Calculated properties

compound & symmetry & system & method & result & measured \\
\hline
K4Au5Sn & C2/m & - & r²SCAN & mean atomic volume 28.2 Å3/atom & - \\
Ba$_{2}$CoO$_{3}$ & No. 12 & - & r²SCAN+U & formation energy per atom -2.33 eV atom⁻¹ & - \\
V$_{2}$Be$_{3}$Ge & No. 194 & - & r²SCAN & magnetization M 0.00 μB/atom & - \\
Li$_{2}$PdSn & No. 216 & - & PBE & magnetization M 0.00 μB/atom & - \\
MnRe2O8 & Cm & - & r²SCAN+U & largest local moment 4.10 μB; magnetisation μ$_{0M}$ 0.00 T; energy by which FM order is favored over the best competing order -4 meV per magnetic atom & - \\
ZrSe$_{2}$ (zirconium(IV) selenide) & No. 58 & - & PBE & formation energy per atom -1.22 eV atom⁻¹ & - \\
FeIn2O5H & C2/c & - & r²SCAN+rVV10 & magnetization M 0.00 μB/atom & - \\
Cd2Mn3O8 & C2/m & - & PBEsol & crystal density 5.97 g/cm3 & - \\
BeCN$_{2}$ & No. 14 & - & r²SCAN & mean atomic volume 7.5 Å3/atom & - \\
CsFe(SeO4)2 & C2/m & - & r²SCAN+U & crystal density 3.59 g/cm3; formation energy with respect to competing phases 35 meV atom⁻¹ & - \\
SnP$_{2}$Se$_{6}$ & No. 146 & vacant Se site & the study of a defect (r²SCAN+rVV10, against HSE06's band edges) & defect formation energy for a midgap Fermi level, minimized over the allowed atomic chemical potentials 0.71 eV & - \\
O3-NaScO$_{2}$ & - & - & PBE & mean atomic volume 12.0 Å3/atom & volume = 11.77 Å³/atom (diffraction) \\